First-principles data

## hexagonal Mn3Ir (P63/mmc, hexagonal), +1.6% biaxial strain in the (11-20) plane
PET-OMAD-S (machine-learned potential) results
volume: 11 Å³/atom

## tetragonal SnSi5Ge6 (P-4m2, tetragonal)
DFT (r2SCAN) results
volume: 22 Å³/atom

## rhombohedral Pb5C3Ge2 (R3m, rhombohedral)
MACE-MPA-0 (machine-learned potential) results
volume: 22 Å³/atom

## ZnCdO2 (P4/mmm)
DFT (PBE) results
volume: 12 Å³/atom

## Ge (Ia-3)
Tersoff (force field) results
volume: 21 Å³/atom
measured: Ge (Fd-3m): volume = 22.64 Å³/atom (298 K, diffraction)

## GeBr4 (P-43m), +1.5% biaxial strain in the (001) plane
r2SCAN+D3(BJ) results
volume: 37 Å³/atom
measured: unstrained GeBr4 (P21/c): volume = 34.68 Å³/atom (93 K, diffraction)

## MgCdIn4Te8 (F-43m)
DFT (PBE) results
volume: 34 Å³/atom

## tetragonal ordered Hf0.5Ti0.5O2 (I-4m2, tetragonal), -1% biaxial strain in the (001) plane
PBE+U results
volume: 13 Å³/atom

## SnSi7 (Pm), -0.5% biaxial strain in the (001) plane
GFN1-xTB (tight binding) results
volume: 23 Å³/atom

## PbBi (Pm-3m)
PBE+D3 results
volume: 32 Å³/atom

## rhombohedral ordered AlP0.5As0.5 (R3m, rhombohedral)
DFT (PBEsol) results
volume: 22 Å³/atom

## trigonal S (P3121, trigonal)
DFT (PBEsol) results
volume: 25 Å³/atom
measured: S (Fddd): volume = 25.76 Å³/atom (298 K, diffraction)

## tetragonal GeIn2S2Te2 (I-4m2, tetragonal)
DFT (PBEsol) results
volume: 25 Å³/atom

## orthorhombic CoSi (Pnma, orthorhombic)
DFT (PBEsol) results
volume: 11 Å³/atom

## monoclinic AgCuAl3 (Cm, monoclinic)
DFT (r2SCAN) results
volume: 15 Å³/atom

## trigonal ordered Sn1.5Si0.5C (P3m1, trigonal)
rVV10 results
volume: 20 Å³/atom

## orthorhombic CaCO3 (Pnma, orthorhombic)
DFT (r2SCAN) results
volume: 12 Å³/atom
measured: volume = 11.36 Å³/atom (diffraction)

## cubic Ba2PbOsO6 (Fm-3m, cubic), at 3 GPa
PET-OMat-S (machine-learned potential) results
volume: 16 Å³/atom

## orthorhombic ordered MnSe0.5Te0.5 (C222, orthorhombic), -2% uniaxial strain along [001]
DFT (PBEsol) results
volume: 26 Å³/atom

## rhombohedral CdHgAsI (R3m, rhombohedral)
DFT (PBE) results
volume: 35 Å³/atom

## B2 CuZr, +0.5% uniaxial strain along [110]
EAM (force field) results
volume: 17 Å³/atom

## cubic Ni4TiGeO8 (F-43m, cubic), +0.75% biaxial strain in the (111) plane
rigid-ion Morse (force field) results
volume: 10 Å³/atom

## CoAsP (P21), -2.4% biaxial strain in the (001) plane
PET-OMat-S (machine-learned potential) results
volume: 14 Å³/atom

## monoclinic Hf5Zr2N7 (C2/m, monoclinic)
PET-OMAD-S (machine-learned potential) results
volume: 11 Å³/atom

## rhombohedral In4Al3P3As4 (R3m, rhombohedral), +1% biaxial strain in the (0001) plane
DFT (PBEsol) results
volume: 25 Å³/atom

## monoclinic Ga4Al3N4As3 (Cm, monoclinic)
MACE-MPA-0 (machine-learned potential) results
remark: doubtful: it relaxed to a cell whose proportions differ from the given one's by over 8%
volume: 15 Å³/atom

## Co4NiSi10 (R-3m), +1% biaxial strain in the (0001) plane
SevenNet-0 (machine-learned potential) results
volume: 13 Å³/atom

## tetragonal CePdGa6 (P4/mmm, tetragonal)
MACE-MPA-0 (machine-learned potential) results
volume: 19 Å³/atom

## hexagonal Cr3B2Ge (P63/mmc, hexagonal)
DFT (PBE) results
volume: 11 Å³/atom

## monoclinic Sb2Te3 (C2/m, monoclinic)
PBE+D3(BJ) results
volume: 31 Å³/atom
measured: Sb2Te3 (R-3m): volume = 31.24 Å³/atom (diffraction)

## monoclinic ordered HfS1.25Se0.75 (Cm, monoclinic)
DFT (PBEsol) results
volume: 23 Å³/atom

## diamond cubic Si
DFT-LDA results
volume: 20 Å³/atom
measured: volume = 20.02 Å³/atom (diffraction)